With DFT-HSE06, we obtain for Zn2Pb2STe3 (space group Pm, monoclinic) a computed electronic band gap of 0.75 eV.
With DFT-PBEsol, we obtain for ZrGeSiN4 (space group Cm, monoclinic) a mass per unit volume of 5.408 g/cm³, a unit cell dimension b of 5.984 Å, a unit-cell parameter c of 5.875 Å, a lattice parameter β (conventional cell) of 123.5 degrees and an avg. NN distance at the Zr site (6 neighbors) of 2.163 Å.
With DFT-PBEsol, we obtain for V2Ta Laves phase (space group Fd-3m, cubic) (-1.6% [111] uniaxial strain) a volume of 14.6 Å^3/atom. As measured, unstrained V2Ta (Fd-3m) has a volume of 15.29 Å³/atom (diffraction).
With DFT (LDA), we obtain for PbHgSTe (space group R3m, rhombohedral) an E_form of -0.35 eV atom⁻¹.
With MACE-MPA-0 (machine-learned potential), we obtain for TiNbN2 (space group P4/mmm, tetragonal) ((100) biaxial strain, ε = -1%) a volume of 10.2 Å^3/atom.
Calculations on CuSrSb (space group P6_3/mmc, hexagonal) with DFT-r2SCAN yield a volume of 26.1 Å^3/atom.
With SevenNet-0 (machine-learned potential), we obtain for Mg3ZnO4 (space group P2/m) a GH of 82.43 GPa, a Young's modulus E in the Hill approximation of 208.5 GPa, a ν_VRH of 0.265, a polycrystalline longitudinal sound velocity of 7.744 km s⁻¹, an isotropic aggregate VS of 4.381 km s⁻¹ and a Debye characteristic temperature from elastic data of 678.4 K.
Calculations on NaLaZr2O6 (space group I-42m) (+1% biaxial strain in the (001) plane) with DFT-PBEsol yield a computed electronic band gap of 3.49 eV.
With DFT-r2SCAN, we obtain for Au2MgSiS4 (space group I-42m) (at 4 GPa) a computed electronic band gap of 1.13 eV.
With PET-OMat-S (machine-learned potential), we obtain for NiPdCoCr3 (space group P4mm, tetragonal) an elastic constant C11 of 127.6 GPa, an elastic constant C12 of 222.3 GPa, an elastic constant C13 of 107.8 GPa, an elastic constant C33 of 225.8 GPa and an elastic constant C44 of 97.27 GPa.
With AM05, we obtain for W2TiTa (space group P2/m, monoclinic) (remark: doubtful: it includes the strain energy of another functional's geometry) an E_form of -0.03 eV atom⁻¹.
Calculations on GaIn3Se4 (space group P3m1, trigonal) (-1% [11-20] uniaxial strain) with HSE06@PBE yield a computed Eg^dir of 1.060 eV.
With DFT-PBEsol, we obtain for cupric oxide (CuO) (space group P4_2/mmc, tetragonal) (fixed AgO cell) a lowest ω_opt(Γ) (< 0 if imaginary) of 127.3 cm^-1.
Calculations on ZnHg2S2Se (space group I-4m2, tetragonal) with MS2 (remark: doubtful: it includes the strain energy of another functional's geometry) yield an E_form of -0.33 eV atom⁻¹.
With SevenNet-l3i5 (machine-learned potential), we obtain for AlGaN2 (space group P3m1) a bulk elastic modulus of 181 GPa.
With rigid-ion Morse (force field), we obtain for TiSi2O6 (space group C2, monoclinic) ((001) biaxial strain, ε = +0.8%) an energy difference ΔE with respect to the unstrained lattice of 0.390 meV atom⁻¹ and an average in-plane stress (tensile positive) of 0.525 GPa.
Calculations on AlB3N2As2 (space group P3m1, trigonal) (under an applied pressure of 1 GPa) with DFT-PBE yield a volume of 11.5 Å^3/atom.
With DFT-r2SCAN, we obtain for MoBaP2O8 (space group P-3m1, trigonal) a DOS within ~0.4 eV of EF of 0.212 states/eV per atom, a spin polarization P close to the Fermi level of 100 % and a largest local spin magnetic moment μ_spin of 1.118 Bohr magnetons. Experimentally, MoBaP2O8 (C2/m) has an ordered moment of 1.42 μB (for Mo, with a calculated covalent form factor, at 1.5 K, by neutron diffraction, on a powder).
Calculations on Al5Co2MnNi2 (space group P4/mmm) with DFT-PBE yield a DOS within ~0.2 eV of EF of 0.487 states/eV per atom, a spin polarization P close to the Fermi level of -22.08 % and a largest local spin magnetic moment μ_spin of 2.363 Bohr magnetons.
With DFT-PBE, we obtain for tungsten mononitride (WN) (space group P6_3mc, hexagonal) a DOS within ~0.2 eV of EF of 0.700 states/eV per atom and a ⟨vF⟩ of 3.854 10⁵ m/s.
Calculations on Ba2CaOsO6 (space group Fm-3m) (+1.5% biaxial strain in the (111) plane) with DFT-PBEsol yield a total magnetic moment per atom of 0.18 μ_B/atom.
Calculations on Al8Cu4Y (space group I4/mmm, tetragonal) ((001) biaxial strain, ε = -1.5%) with DFT-PBEsol yield a computed electronic band gap of 0.00 eV.
With PET-MAD-S 1.6 (machine-learned potential), we obtain for TaScLi2S4 (space group P2/m, monoclinic) (-1.5% [010] uniaxial strain) an energy difference ΔE with respect to the unstrained lattice of 1.734 meV atom⁻¹ and a uniaxial tensile stress (negative in compression) of -2.161 GPa.
Calculations on Mo3WSe2Te6 (space group Pm, monoclinic) (biaxially strained by +1% in the (001) plane, cell otherwise fixed) with HSE06@PBE yield a computed electronic band gap of 1.10 eV.
With DFT-r2SCAN, we obtain for Al3GaP4 (space group Cc, monoclinic) an avg. NN distance at the P site (4 neighbors) of 2.368 Å.
With DFT-PBEsol, we obtain for AgCuAl2 (space group P4mm) (+3% uniaxial strain along [100]) (remark: doubtful) an energy difference ΔE with respect to the unstrained lattice of 2.551 meV atom⁻¹.
With DFT-PBEsol, we obtain for Ni3PtCo3Fe (space group P-4m2, tetragonal) (-0.8% [001] uniaxial strain) a mean ε_trans of 0.311 %.
Calculations on Mg6TeS2Se3 (space group C2) with PET-OMAD-S (machine-learned potential) yield a bulk elastic modulus of 46 GPa.
With DFT-PBE, we obtain for ZnHgSiSe4 (space group I-4, tetragonal) a harmonic average of the effective mass of holes over crystal directions of 0.789 m_e, a GH of 16.88 GPa, a Young's modulus E in the Hill approximation of 42.94 GPa, an elastic constant C11 of 47.39 GPa and an elastic constant C12 of 17.78 GPa.
Calculations on beta-Mg3As2 (space group P-3m1) with GW (G0W0@PBE) yield a computed electronic band gap of 1.30 eV. Experiment gives Mg3As2 (cubic, Ia-3) a band gap of 2.6 eV.
With DFT-PBEsol, we obtain for AlGaO3 (space group R32, rhombohedral) ((11-20) biaxial strain, ε = -3.6%) a computed Eg^dir of 4.386 eV. As measured, AlGaO3 (alloy, R-3c) has a band gap of 6.45 eV (film, XPS energy-loss onset).
With DFT-PBEsol, we obtain for VNa2NO6 (space group R32, rhombohedral) (fixed Na2NbNO6 cell) an average nearest-neighbor distance of 1.634 Å and an avg. NN distance at the V site (3 neighbors) of 1.656 Å.